| crystal | space group | system | functional | theoretical energy band gap [eV] | lab value |
|---|---|---|---|---|---|
| RuRhP | F-43m | - | MS1 | 0.0 | - |
| Hf₂PdO | Cmcm | - | hybrid DFT (HSE06) | 0.0 | - |
| HfTiMo₂Si₄ | Pmm2 | - | AM05 | 0.0 | - |
| BaNbS₃ | Pm-3m | (001) in-plane biaxial strain of +1% | DFT (r2SCAN) | 0.0 | - |
| β-Ta₂N | - | (0001) in-plane biaxial strain of -1.5% | hybrid DFT (HSE06) | 0.0 | unstrained Ta2N (hexagonal, P63/mmc): band gap = 0 eV (metallic, no gap) |
| Ca₃YNP₂ | Immm | in the unit cell of Ca₃LaNP₂ | TASK | 1.7 | - |
| KRb₅Ag₂Br₄ | C2/m | -0.75% [100] uniaxial strain | RS-DDH | 3.3 | - |
| Ca₃Ti₂O₇ | Cmc2₁ | - | hybrid DFT (HSE06) | 4.0 | band gap = 3.94 eV (single crystal, 300 K, optical absorption) |
| ZrNiZnSi₂ | I-4m2 | - | DFT (r2SCAN) | 0.0 | - |
| SnSb₂Te₄ | R-3m | at 3 GPa | HSEsol | 0.2 | - |
| SC16 GaAs | Pa-3 | +2% uniaxial strain along [110] | MS2 | 0.0 | unstrained GaAs (zincblende, F-43m): band gap = 1.4 eV |
| TiMo3S2Te6 | P3m1 | at 1.5 GPa | hybrid DFT (HSE06) | 0.0 | - |
| Al₆AsP₅ | Cm | - | HSE06@PBE | 2.2 | - |
| MoZrN2 | P-6m2 | - | GW (G0W0 from PBE) | 0.0 | - |
| NiAl | R-3m | - | optB88-vdW | 0.0 | NiAl (CsCl structure, Pm-3m): band gap = 0 eV (metallic, no gap) |
| C₆H₇FO₃ | P1 | - | r²SCAN+D3(BJ) | 5.5 | - |